lutetium vanadate in C2/c, substitutional Bi on the vanadium site, sublattice concentration 1/4 | HSE06 | computed largest spacing between adjacent energy levels near the Fermi level: 3.518 eV | computed occupied-unoccupied gap: 3.518 eV [measured: undoped LuVO4 (I41/amd): band gap 3.87 eV (luminescence excitation spectra)]
Sb3AsS6 in P21/m, sheet, 2 layers | HSE06+D3(BJ) | EA: 4.6 eV
Sn3Ge3Si in Cm, neutral missing Sn atom (site 4 of 6), 42-atom supercell, elemental reference states | r²SCAN | formation enthalpy: 1.6 eV
TiTa6Nb2(10-10) in P-3m1, d_slab = 8.0 Å | rev-vdW-DF2 (remark: doubtful: it includes the strain energy of another functional's geometry) | surface energy σ: 2.8 J/m2
CaLa2SnN in P2/m, substitutional Mn on the Sn site, sublattice concentration 1/6 | PBEsol | density of states N(E) averaged over approximately E_F ± 0.4 eV: 0.547 states/eV per atom | spin polarisation in the vicinity of the Fermi level: -18.56 % | total magnetic moment per cell: 3.7 μB | largest single-site spin moment (m_max): 4.262 μB
Sr2CaIn2As4 in C2/m | PET-OMat-S (machine-learned potential) | atomic volume: 30 Å3/atom
Hg6Zn3TeS5Se3 in P1, dopant pair: middle | PBEsol0 (remark: doubtful: it includes the strain energy of another functional's geometry) | defect pairing energy (negative when pairing is favourable): -0.045 eV
Ti2PtSi2 in P4/mbm, neutral Ti-on-Pt antisite, 30-atom cell | HSE06 | density of states N(E) averaged over approximately E_F ± 0.4 eV: 0.394 states/eV per atom
CoPdSi in P4/nmm, Ga substituting for Si, 1 in 8 | r²SCAN (remark: doubtful) | spin polarisation in the vicinity of the Fermi level: -34.90 % | total magnetic moment per cell: 5.52 μB
LaZnAs2 in P4/nmm | PBEsol (remark: without LO-TO splitting) | highest Γ-point phonon frequency: 202 cm-1
Mn2GaGe in I4mm, (110) surface, 7.7 Å film | r²SCAN | surface energy σ: 1.1 J/m2
BaCa4Zn in P4/mmm, (110) surface, 5.4 Å film | HSE06 (remark: doubtful: it includes the strain energy of another functional's geometry) | surface energy σ: 0.4 J/m2